Computed values

Formula	Space group	Method	Remark	Result	expt.
YLu4B2N2	P-3m1	DFT (r2SCAN)	the magnetic order is undecided	maximum atomic magnetic moment μ_max 0.38 μB; μ_0M_s 0.10 T; unsigned degree of spin polarisation at EF 46 %; E(lowest non-FM order) − E(FM) 1 meV per magnetic atom	-
beta-MnO2	-	r2SCAN+U	-	maximum atomic magnetic moment μ_max 2.52 μB; μ_0M_s 0.00 T; E(lowest non-FM order) − E(FM) -31 meV per magnetic atom	ordered moment 2.34 μB (rutile, for Mn, neutron scattering)
K2Hg2SnSb	P-6m2	DFT (r2SCAN)	the magnetic order is undecided	maximum atomic magnetic moment μ_max 0.14 μB; μ_0M_s 0.03 T; unsigned degree of spin polarisation at EF 56 %; E(lowest non-FM order) − E(FM) 0.0 meV per magnetic atom	-
TcThH4	P-6m2	DFT (r2SCAN)	the magnetic order is undecided	maximum atomic magnetic moment μ_max 0.24 μB; μ_0M_s 0.08 T; unsigned degree of spin polarisation at EF 2 %; E(lowest non-FM order) − E(FM) 2 meV per magnetic atom	-
AlTcMoSi2	I4mm	DFT (r2SCAN)	the magnetic order is undecided	maximum atomic magnetic moment μ_max 0.26 μB; μ_0M_s 0.10 T; unsigned degree of spin polarisation at EF 10 %; E(lowest non-FM order) − E(FM) 3 meV per magnetic atom	-
Zn4Y3CsTe2	P-3m1	DFT (r2SCAN)	the magnetic order is undecided	maximum atomic magnetic moment μ_max 0.05 μB; μ_0M_s 0.01 T; unsigned degree of spin polarisation at EF 18 %	-
VMnRu2	Fm-3m	DFT (r2SCAN)	-	maximum atomic magnetic moment μ_max 3.56 μB; μ_0M_s 0.88 T; unsigned degree of spin polarisation at EF 84 %; E(lowest non-FM order) − E(FM) 20 meV per magnetic atom	-
CuRh2Co2B2	Cmmm	DFT (r2SCAN)	the magnetic order is undecided	maximum atomic magnetic moment μ_max 0.93 μB; μ_0M_s 0.00 T; unsigned degree of spin polarisation at EF 0.0 %; E(lowest non-FM order) − E(FM) -1 meV per magnetic atom	-
Mn2CoNiO6	R3	r2SCAN+U	-	maximum atomic magnetic moment μ_max 2.58 μB; μ_0M_s 0.12 T; E(lowest non-FM order) − E(FM) -59 meV per magnetic atom	-
cubic SrVO3	Pm-3m	DFT (r2SCAN)	-	maximum atomic magnetic moment μ_max 0.82 μB; μ_0M_s 0.21 T; unsigned degree of spin polarisation at EF 99 %; E(lowest non-FM order) − E(FM) 4 meV per magnetic atom	-
Ni9Zn3Na4O16	P-1	DFT (r2SCAN)	the magnetic order is undecided	maximum atomic magnetic moment μ_max 1.62 μB; μ_0M_s 0.23 T; E(lowest non-FM order) − E(FM) -65 meV per magnetic atom	-
Ca2BN2	I4/mmm	DFT (r2SCAN)	-	maximum atomic magnetic moment μ_max 0.08 μB; μ_0M_s 0.13 T; unsigned degree of spin polarisation at EF 20 %; E(lowest non-FM order) − E(FM) 22 meV per magnetic atom	-
SrCu2B2O6	I-42m	DFT (r2SCAN)	-	maximum atomic magnetic moment μ_max 0.65 μB; μ_0M_s 0.00 T; E(lowest non-FM order) − E(FM) -16 meV per magnetic atom	-
Cr8Al3B6	Cmmm	DFT (r2SCAN)	the magnetic order is undecided	maximum atomic magnetic moment μ_max 1.99 μB; μ_0M_s 0.22 T; unsigned degree of spin polarisation at EF 34 %	-
CoBaGe2O6	Pmmm	r2SCAN+U	-	maximum atomic magnetic moment μ_max 2.48 μB; μ_0M_s 0.00 T; unsigned degree of spin polarisation at EF 0.0 %; E(lowest non-FM order) − E(FM) -39 meV per magnetic atom	-
Os2MnV	Fm-3m	DFT (r2SCAN)	-	maximum atomic magnetic moment μ_max 3.41 μB; μ_0M_s 0.83 T; unsigned degree of spin polarisation at EF 66 %; E(lowest non-FM order) − E(FM) 22 meV per magnetic atom	-